DFT results

## cubic elpasolite Cs₂F₆KMn
r2SCAN+rVV10 results
cohesive energy: 4.22 eV per atom

## Rh₃Th₇ (space group P6₃mc, No. 186)
GGA-PBE results
volume: 27.4 Å³/atom
experiment: volume = 27.40 Å³/atom (diffraction)

## calcium difluoride (CaF₂) (space group Fm-3m, No. 225)
r2SCAN+D4 results
volume: 13.3 Å³/atom
experiment: volume = 13.59 Å³/atom (298 K, diffraction)

## platinum(IV) selenide (PtSe₂) (space group P-3m1, No. 164)
r2SCAN meta-GGA results
remark: the highest polar mode's
TO phonon at Γ: 230 cm⁻¹

## orthophosphoric acid (H₃PO₄) (space group P2₁/c, No. 14)
r2SCAN+rVV10 results
volume: 9.4 Å³/atom
experiment: volume = 9.80 Å³/atom (293 K, diffraction)

## 1T-platinum disulphide (space group P-3m1, No. 164)
BLYP results
remark: it relaxed far from the starting structure
computed band gap: 1.66 eV
experiment: band gap = 0.95 eV (layer-type structure)

## dolomite CaMg(CO3)2 (space group R-3)
MACE-MPA-0 (a learned potential that was trained on PBE), at its own relaxed structure and not DFT's results
formation energy: -2.10 eV/atom
experiment: formation enthalpy = -2333 kJ/mol (dolomite, 298.15 K)

## B2 caesium chloride
r2SCAN+D3 results
lattice constant a: 4.107 Å
experiment: a = 4.11 Å (CsCl type)

## tetraboron carbide (B₄C) (space group Cm, No. 8)
r2SCAN-L results
computed band gap: 3.03 eV
experiment: B4C (icosahedral, R-3m): band gap = 2.0 eV

## YB6 (space group Pm-3m)
revPBE+D3 results
isotropic shear modulus: 80.9 GPa
isotropic Young's modulus: 211 GPa
isotropic Poisson's ratio: 0.304
elastic constant C11: 481 GPa
elastic constant C12: 28.4 GPa
elastic constant C13: 28.4 GPa
experiment: Young's modulus = 383 GPa

## zinc tantalate (ZnTa₂O₆) (space group P4₂/mnm, No. 136)
GGA-PBE results
formation energy: -2.52 eV/atom

## rubidium dihydrogen orthophosphate (RbH₂PO₄) (space group I-42d, No. 122)
optB86b-vdW results
lattice constant a: 7.550 Å
lattice constant c: 7.241 Å
experiment: a = 7.607, c = 7.299 Å (neutron diffraction)

## Pb3O4 (space group P42/mbc)
optB86b-vdW results
volume: 18.9 Å³/atom
experiment: volume = 18.20 Å³/atom (293 K, diffraction)

## lithium iodide (LiI) (space group Fm-3m, No. 225)
PBEsol, Reuss's bound at 300 K, on the crystal relaxed again in that results
bulk modulus: 18 GPa
experiment: bulk modulus = 17.1 GPa (NaCl structure, 298 K, adiabatic)

## CoSnTi (space group F-43m, No. 216)
r2SCAN+D4 results
lattice constant a: 5.916 Å
experiment: a = 6.009 Å (diffraction)

## O₂₀P₅Rb₃Ti₃ (space group Pca2₁, No. 29)
HSE06+D3 results
computed least direct gap: 4.55 eV
experiment: band gap = 3.54 eV (orthorhombic, UV-Vis diffuse reflectance)